Simulation summary

At the MS-B86bl level, SnInAs (F-43m) shows a volume of 28 Å³/atom.
According to PET-OMAD-S (machine-learned potential), Ag5In (P4/mmm) has a volume of 18 Å³/atom.
At the r2SCAN meta-GGA level, GaB2P2Sb (P3m1) (at 5 GPa) shows a volume of 16 Å³/atom.
At the AM05 level, ordered Mg0.5Cd0.5S0.5Se0.5 (Pmm2) (at 0.5 GPa) shows a volume of 25 Å³/atom.
According to HSE06+D3(BJ), ZrSn3SSe7 (P3m1) has a volume of 24 Å³/atom.
According to SevenNet-0 (machine-learned potential), AlCu2Hf (P6_3/mmc) has a volume of 15 Å³/atom.
At the MS-B86bl level, Pb2BaTe3 (P-3m1) shows a volume of 38 Å³/atom.
According to WC, BiAgMg (P4/nmm) has a volume of 23 Å³/atom.
At the r²SCAN+SOC level, AlRuGa (Cmcm) shows a volume of 14 Å³/atom.
At the r²SCAN+D3(BJ) level, SnLuSbO6 (P312) shows a volume of 13 Å³/atom.
According to BEEF-vdW, MnPt (Pm-3m) (remark: not the ground state) has a volume of 16 Å³/atom. In experiments on MnPt (P4/mmm), the volume is 14.66 Å³/atom (diffraction).
At the DFT-LDA level, AlGa2N2As (P3m1) (at 6 GPa) shows a volume of 13 Å³/atom.